Calculated properties

MACE-MPA-0 (machine-learned potential) predicts that NiCu2Al in I4/mmm has a Hill shear modulus of 48.49 GPa, a Hill Young's modulus EH of 130.5 GPa, a c11 of 169.8 GPa, a c12 of 152.8 GPa, a c13 of 112.0 GPa and a c33 of 179.8 GPa.
HSEsol predicts that the (110) surface of AlNbO4 in C2/c (8.6 Å film) has a calculated direct gap Eg,dir of 3.921 eV.
In experiments on Rb2CdSe2O6 (R-3m), the band gap is 4.75 eV (powder, UV-vis diffuse reflectance). B3LYP predicts that Rb2CdSe2O6 in R-3m has a calculated maximum bandgap in the neighbourhood of the Fermi energy of 5.609 eV and a calculated E_gap (HOMO-LUMO) of 5.609 eV.
DFT-PBEsol gives monoclinic CaSc2Zn9 in C2/m a density of states within about 0.4 eV of the Fermi energy of 0.581 states/eV per atom, a Hill shear modulus of 49.00 GPa, a Hill Young's modulus EH of 122.9 GPa, a Poisson's ratio νH in the Hill approximation of 0.254, a longitudinal acoustic velocity (polycrystalline average) of 4.954 km s⁻¹ and an isotropic aggregate VS of 2.844 km s⁻¹.